DFT results

r2SCAN+rVV10 predicts that ZrSnSeS3 (Pmn21) (remark: without LO-TO splitting) has a top zone-centre optical mode of 340 cm^-1.
r2SCAN+U predicts that Co4Nb2O9 (P-3c1) (remark: without LO-TO splitting) has a top zone-centre optical mode of 780 cm^-1. Experiment gives it a highest zone-centre phonon of 781 cm⁻¹ (polycrystal, 295 K, Raman).
r²SCAN predicts that Sr2Sn3O8 (P63mc) (remark: without LO-TO splitting) has a top zone-centre optical mode of 650 cm^-1.
r²SCAN predicts that AlRuF6 (R-3) (remark: without LO-TO splitting) has a top zone-centre optical mode of 659 cm^-1.
r2SCAN+rVV10 gives CsNdHgSe3 (Cmcm) (remark: without LO-TO splitting) a top zone-centre optical mode of 191 cm^-1.
r2SCAN+rVV10 gives WZ InP (remark: without LO-TO splitting) a top zone-centre optical mode of 337 cm^-1. When InP (zinc blende (B3), F-43m) is measured, the highest zone-centre phonon is 306.9 cm⁻¹ (confocal micro-Raman).
r2SCAN+U predicts that Bi2Ga2Cr2O9 (Pbam) (remark: has imaginary modes; without LO-TO splitting) has a top zone-centre optical mode of 864 cm^-1.
r²SCAN predicts that Ba2Ru3O10 (C2/m) (remark: has imaginary modes; without LO-TO splitting) has a top zone-centre optical mode of 731 cm^-1.
r²SCAN gives V2P (Pnma) (remark: without LO-TO splitting) a top zone-centre optical mode of 508 cm^-1.
r2SCAN+rVV10 gives Ba8SrSb6 (R-3) (remark: without LO-TO splitting) a top zone-centre optical mode of 119 cm^-1.
r²SCAN gives SrMoO4 (C2/m) (remark: has imaginary modes; without LO-TO splitting) a top zone-centre optical mode of 959 cm^-1. Measurements on SrMoO4 (I41/a) find a highest zone-centre phonon of 887 cm⁻¹ (powder, Raman).
r²SCAN predicts that ThIr3B2 (P6/mmm) (remark: without LO-TO splitting) has a top zone-centre optical mode of 582 cm^-1.
r²SCAN gives BaPtV2O8 (C2/m) (remark: without LO-TO splitting) a top zone-centre optical mode of 969 cm^-1.
r²SCAN gives LiBaPO4 (P31c) (remark: without LO-TO splitting) a top zone-centre optical mode of 1086 cm^-1.
r²SCAN predicts that SrCuScS3 (Cmcm) (remark: without LO-TO splitting) has a top zone-centre optical mode of 318 cm^-1.
r²SCAN predicts that Ba2Sr(AsO4)2 (R-3m) (remark: has imaginary modes; without LO-TO splitting) has a top zone-centre optical mode of 874 cm^-1.